ZnCdTe2 (P-4m2, #115) was studied in PBE, where its electron effective mass equals 0.06 electron masses.
Within PBEsol, GaIn2BAs4 (I-4, #82) (under biaxial strain of -1% in the (100) plane) is found to have an electron effective mass of 0.04 electron masses.
SnTiBa2O6 (Fm-3m, #225) was studied in PBE, where its formation energy equals -2.67 eV per atom.
Within HSE03, SnMn2NiO6 (R3, #146) (under biaxial strain of +3% in the (0001) plane) is found to have a magnetic moment of 0.60 μB per atom.
CuAu-I InAlAs2 (under biaxial strain of +2.4% in the (001) plane) was studied in PBE, where its electron effective mass equals 0.05 electron masses.
Within PBE, Ni3Co3Mo2 (P4mm, #99) is found to have a volume of 11.8 Å³ per atom.
Within PBE, Ge3Si3N8 (C2, #5) (-3% biaxial strain parallel to (100), zero out-of-plane strain) is found to have an electron effective mass of 0.68 electron masses.
Within rigid-ion Morse (force field), Zn3MgO4 (I-42m, #121) (under biaxial strain of +2.4% in the (001) plane) is found to have an energy relative to the unstrained cell of 2.634 meV/atom and a mean in-plane stress, positive in tension of 1.386 GPa.
PtMnSb (F-43m, #216) was studied in optB86b-vdW, where its magnetic moment equals 1.34 μB per atom. Experiment gives it a saturation moment per atom of 1.38 μB.
Within HSE06, zircon-type ScPO4 (I41/amd, #141) is found to have a calculated band gap of 6.80 eV. Experiment gives it a band gap of 7.2 eV.
Within revTPSS, Ba2ZrTiO6 (I4mm) (on the lattice of Pb2ZrTiO6) is found to have a calculated band gap of 2.49 eV. Experiment gives unstrained Ba2ZrTiO6 (alloy, Pm-3m) a band gap of 3.3 eV (diffuse reflectance).
Within non-SCC DFTB (tight binding), 2H-SiC (P63mc) (-0.75% biaxial strain in the (0001) plane) is found to have a volume of 10.4 Å³ per atom. In experiments on unstrained SiC (P63mc), the volume is 10.34 Å³/atom (diffraction).
Within PBE, GeVCSn (Pmm2) is found to have a volume of 19.1 Å³ per atom.
Within PET-OMAD-S (machine-learned potential), Pt2In3Ga (P-4m2) (at 3 GPa) is found to have a volume of 20.1 Å³ per atom.
Within LDA, Au2LiSb2 (I4/mmm, #139) is found to have a calculated band gap of 0.00 eV.
Mg4Ga2O7 (P63/mmc) was studied in SevenNet-l3i5 (machine-learned potential), where its volume equals 11.6 Å³ per atom.
B20 FeSi (uniaxially strained by +2.4% along [001]) was studied in PBE, where its density equals 6.261 g/cm³, its mean distance to the nearest neighbour equals 2.284 Å, its shortest distance from Fe to its first shell of neighbours equals 2.284 Å, its longest distance from Fe to its first shell of neighbours equals 2.759 Å and its mean transverse strain equals -0.596 %. When unstrained FeSi (P213) is measured, the density is 6.1 g/cm³ (300 K).
defect stannite In2ZnSe4 was studied in GLLB-SC, where its hole mass (harmonic mean over directions) equals 0.330 m_e.
Within PBEsol, AlIn5P6 (Cm, #8) (uniaxially strained by -3% along [001]) is found to have a hole mass (harmonic mean over directions) of 0.171 m_e, an energy relative to the unstrained cell of 6.696 meV/atom and a uniaxial stress, positive in tension of -2.927 GPa.
Na2Zn2O3 (P43212) was studied in r2SCAN, where its hole mass (harmonic mean over directions) equals 1.006 m_e.
hcp Tc (P63/mmc) (+2.4% uniaxial strain along [1-100], other dimensions held) was studied in r2SCAN (remark: doubtful), where its energy relative to the unstrained cell equals 11.16 meV/atom.
Pb2SbNbO6 (Amm2, #38) (under biaxial strain of +1.6% in the (001) plane) was studied in PBEsol, where its longest distance from Sb to its first shell of neighbours equals 2.127 Å and its strain normal to the (001) plane equals -0.670 %.
Al7Pt3 (Im-3m, #229) was studied in SevenNet-0 (machine-learned potential), where its volume equals 17.1 Å³ per atom.
Bi2O2Se (I4/mmm) was studied in PBE, where its lattice constant a equals 3.927 Å, its lattice constant c equals 12.41 Å, its density equals 9.182 g/cm³ and its mean distance to the nearest neighbour equals 2.538 Å. As measured, it has a = 3.88, c = 12.16 Å (tetragonal layered).
SnWO4 (P4/mmm, #123) (under biaxial strain of -1.2% in the (110) plane) was studied in PBE, where its strain normal to the (110) plane equals 0.448 %.
Within r²SCAN+D3(BJ), ZrSe2 (Fm-3m, #225) is found to have a density of 5.886 g/cm³, a mean distance to the nearest neighbour of 2.837 Å, a lattice constant a of 6.551 Å and a shortest distance from Zr to another atom of 2.837 Å. When ZrSe2 (P-3m1) is measured, the density is 5.47 g/cm³.
ZnCoOTe (R3m, #160) (under biaxial strain of +1% in the (0001) plane) was studied in SevenNet-l3i5 (machine-learned potential), where its volume equals 16.4 Å³ per atom.
Within PBEsol, AlTi6SiC4 (P-6m2, #187) (under biaxial strain of -1.5% in the (0001) plane) is found to have a density of states within about 0.4 eV of the Fermi level of 0.319 states/eV per atom, an energy relative to the unstrained cell of 7.455 meV/atom and a mean in-plane stress, positive in tension of -6.529 GPa.
InCr6P4 (P-6m2, #187) was studied in PBE, where its formation energy equals -0.31 eV per atom.
Within WC, HfPd2 (I4/mmm) (remark: without LO-TO splitting) is found to have a highest zone-center phonon of 191 cm⁻¹.
ZnNb3 (Pmm2, #25) was studied in PBEsol, where its density equals 8.481 g/cm³, its mean distance to the nearest neighbour equals 2.652 Å, its lattice constant a equals 2.652 Å, its lattice constant b equals 4.786 Å, its lattice constant c equals 5.308 Å and its mean distance from the Nb site to its 12 nearest neighbours equals 2.891 Å.
Within PBE+D3, HgCdI4 (P-4m2, #115) (under biaxial strain of -0.75% in the (001) plane) (remark: without LO-TO splitting) is found to have a highest zone-center phonon of 166 cm⁻¹.